Simulation summary

Within r2SCAN, trigonal Hf3V2CN4 [P3m1, No. 156] (lattice fixed to that of Nb3V2CN4) (remark: doubtful) is found to have a largest spin moment on one atom of 0.510 μB.
Within r²SCAN+rVV10, CuNiGe3O8 [Cm] is found to have a largest spin moment on one atom of 1.674 μB.
Within TM, trigonal CaMgVI6 [P312, No. 149] (under biaxial strain of -1% in the (0001) plane) is found to have a largest spin moment on one atom of 2.584 μB.
MoTiSe2Te2 [P2/m] (on the lattice of HfTiSe2Te2) was studied in HSE06, where its largest spin moment on one atom equals 2.134 μB.
cubic ZrMnCoGe [F-43m, No. 216] (lattice fixed to that of TiMnCoGe) was studied in LDA, where its largest spin moment on one atom equals 0.000 μB.
Within PBEsol, Mg2VO4 [C2/m] is found to have a largest spin moment on one atom of 0.830 μB.
trigonal LiRuF6 [P312, No. 149] (under biaxial strain of +1% in the (11-20) plane) was studied in DD-PBE0, where its largest spin moment on one atom equals 1.977 μB.
AuO2F6 [P-1] (at 1 GPa) was studied in r²SCAN+D3(BJ), where its largest spin moment on one atom equals 0.338 μB.
Within PBEsol+SOC, Cs2NiO2 [I4/mmm] is found to have a largest spin moment on one atom of 1.191 μB and a largest orbital moment on one atom, in size of 0.013 μB.
Within r²SCAN+rVV10, cubic TiMnRhSn [F-43m, No. 216] (lattice fixed to that of TiMnCoSn) is found to have a largest spin moment on one atom of 0.000 μB.
Experiment gives unstrained ScSbNi2O6 (R3) an ordered moment of 1.72 μB (for Ni, 4 K, neutron powder diffraction). Within PBEsol+U, ScSbNi2O6 [R3] (-1.5% biaxial strain in the (11-20) plane) (remark: not the ground state) is found to have a largest spin moment on one atom of 1.750 μB.
rhombohedral CsOsF6 (caesium hexafluoroosmate(V)) [R-3m, No. 166] (lattice fixed to that of FrOsF6) was studied in r2SCAN, where its largest spin moment on one atom equals 1.678 μB.
In the lab, MnGa2Se4 (I-4) shows an ordered moment of 4.8 μB (for Mn, neutron powder diffraction at 4.2 and 3 K). Within LDA, defect chalcopyrite manganese selenogallate is found to have a largest spin moment on one atom of 3.959 μB.
monoclinic Rb4RuO4 [C2/m, No. 12] was studied in r²SCAN+D3(BJ)-ATM, where its largest spin moment on one atom equals 1.125 μB.
Within r²SCAN+rVV10, orthorhombic CuSiSO2 [Pmc2_1, No. 26] (remark: doubtful: the k-mesh, or the interpolation on it, may be too coarse) is found to have a largest spin moment on one atom of 0.259 μB.
Within r2SCAN, tetragonal Sr2MnSnO6 [I4/m, No. 87] (under biaxial strain of +1.2% in the (001) plane) is found to have a largest spin moment on one atom of 2.627 μB, an energy relative to the unstrained cell of 3.415 meV/atom and a mean in-plane stress, positive in tension of 3.715 GPa.
monoclinic Cd2MnI5Cl [Cm, No. 8] (-1.5% [100] uniaxial strain) was studied in HSE06, where its largest spin moment on one atom equals 4.578 μB.
Within r2SCAN, orthorhombic Mn3HgS3Te [Pmm2, No. 25] (lattice fixed to that of Mg3HgS3Te) is found to have a largest spin moment on one atom of 4.506 μB.
rhombohedral CdNiC2O6 [R-3, No. 148] was studied in HSE06, where its largest spin moment on one atom equals 1.777 μB.
BaSrFeTaO6 [F-43m] was studied in PBEsol+U+SOC (remark: not the ground state), where its largest spin moment on one atom equals 4.378 μB and its largest orbital moment on one atom, in size equals 0.015 μB.
Within BEEF-vdW, orthorhombic Ba2CoO3 [Immm, No. 71] (remark: doubtful) is found to have a largest spin moment on one atom of 1.443 μB.
Cu2NiSiO4 [P2/m] was studied in HLE17, where its largest spin moment on one atom equals 1.548 μB.
In the lab, unstrained NiTiO3 (ilmenite, R-3) shows an ordered moment of 2.25 μB (for Ni). Within PBEsol, ilmenite NiTiO3 [R-3] (+1.5% uniaxial strain along [1-100]) (remark: not the ground state) is found to have a largest spin moment on one atom of 1.507 μB, an energy relative to the unstrained cell of 1.513 meV/atom and a uniaxial stress, positive in tension of 3.315 GPa.
rhombohedral Ba3NiO4 [R-3c, No. 167] (+2.4% [11-20] uniaxial strain) was studied in HSEsol, where its largest spin moment on one atom equals 1.482 μB, its energy relative to the unstrained cell equals 3.239 meV/atom and its uniaxial stress, positive in tension equals 2.320 GPa.
Cu2TiSnO6 [Pmm2] was studied in HSEsol (remark: not the ground state), where its largest spin moment on one atom equals 0.762 μB.
Within HSE06, trigonal CsNaMoCl6 [P312, No. 149] ((0001)-plane biaxial strain: +2.4%, cell clamped out of plane) is found to have a largest spin moment on one atom of 1.714 μB.
monoclinic BaCuAuF6 [C2, No. 5] was studied in WC (remark: doubtful: the run may have ended in a false, metastable or unconverged electronic or spin state), where its largest spin moment on one atom equals 0.000 μB.
Within HSE06, tetragonal NaBaAgVSe4 [I-4, No. 82] is found to have a largest spin moment on one atom of 1.105 μB.
Within PBEsol, cubic In2MnZnF6 [Fm-3m, No. 225] is found to have a largest spin moment on one atom of 4.326 μB.
Within TASK, tetragonal La2Mn2O3S2 [I4/mmm, No. 139] is found to have a largest spin moment on one atom of 4.487 μB.
MoVSe4 [P-6m2] was studied in mBEEF, where its largest spin moment on one atom equals 1.287 μB.
VTe2 [P-6m2] (+2% biaxial strain in the (0001) plane, other dimensions held) was studied in optB88-vdW+U, where its largest spin moment on one atom equals 1.991 μB.